Ni2AgAl3 (#156); HSE06; calculated bandgap 0.0 eV
In2AlNAs2 (P-3m1); LDA; calculated bandgap 0.0 eV
MnNb2O6 (#136); HSE12; calculated bandgap 2.8 eV
Ba2CuSi2O7 (P-421m), at 2 GPa; AK13; calculated bandgap 1.1 eV
CdRhTe (F-43m); HSE06; calculated bandgap 0.0 eV
Rb2KAu3Sb2 (#166), in the unit cell of Rb2KAg3Sb2; HSE06; calculated bandgap 1.7 eV
Sr2MgPBi (#123); PBEsol; calculated bandgap 0.0 eV
NbCu2Co (#123); HSE06; calculated bandgap 0.0 eV
C18H12Br4 (#2), +1.2% (001) biaxial strain; GLLB-SC; calculated bandgap 2.4 eV
GdH3 (P63/mmc), +1% biaxial strain in the (0001) plane; PBEsol; calculated bandgap 0.0 eV; vs observed: GdH3 (P-3c1): optical gap = 2.55 eV (at an unstated temperature, by optical transmission, on a film)
AsSb2Se4 (#166), in the unit cell of AsSb2Te4; TM; calculated bandgap 0.0 eV
Ni6SiSb (#123); HSE06; calculated bandgap 0.0 eV
Ti2MoSe2Te4 (#156), in the unit cell of Ta2MoSe2Te4; r²SCAN+rVV10; calculated bandgap 0.0 eV
La2SnBr2 (#166); CAM-B3LYP; calculated bandgap 3.4 eV
alpha-FeSi2; HSE06; calculated bandgap 0.0 eV; vs observed: FeSi2 (β, Cmce): band gap = 0.86 eV (77 K, indirect, optical measurements)
Ag2Te2S (#12), under uniaxial strain of +3% in the [010] direction, other dimensions fixed; r²SCAN; calculated bandgap 0.0 eV
GaS (#166), -1.2% uniaxial strain parallel to [11-20]; LDA; calculated bandgap 1.4 eV; vs observed: GaS (3-layer polytype, R-3m): band gap = 2.55 eV (film, room-temperature photoluminescence)
MgCuAgI4 (Ama2); HSE06; calculated bandgap 3.3 eV
C16H10HgN4S4 (#5), at 1 gigapascals; r²SCAN+D3(BJ); calculated bandgap 2.6 eV
Pd6AuCu2Sn3 (#47), -2.25% (010) biaxial strain, out-of-plane dimension fixed; HSE06; calculated bandgap 0.0 eV
V2AuAl (I4/mmm), on the lattice of Ta2AuAl; LDA; calculated bandgap 0.0 eV
Al8Pb (I4/mmm); r²SCAN; calculated bandgap 0.0 eV
In4SiGeS10 (#1); r²SCAN; calculated bandgap 2.2 eV
PbMgSSe (#160), R3m atomic arrangement with 25% mixed pairs; HSE06; calculated bandgap 0.7 eV
S2As2O9 (#14), at 1.5 gigapascals; HSE12; calculated bandgap 6.5 eV
Cs2AgBiCl6 (I4/mmm); HSE12s; calculated bandgap 2.8 eV; vs observed: Cs2AgBiCl6 (elpasolite (double perovskite), Fm-3m): band gap = 2.77 eV (powder, indirect)
Cu3POSe3 (Cm); PBEsol (remark: doubtful: the gap is so narrow that the bands may be crossed or inverted); calculated bandgap 0.1 eV
ZrMnGe (#139), +0.75% uniaxial strain parallel to [001]; LDA; calculated bandgap 0.0 eV
Ti2Cl3Br3 (#38); HSE06+D3(BJ); calculated bandgap 1.5 eV
VPt (#129); HSE06; calculated bandgap 0.0 eV
Hg2Zn3Se4Te (#44); AK13; calculated bandgap 0.8 eV
Co3Ag3Sn2 (#115); HISS; calculated bandgap 0.0 eV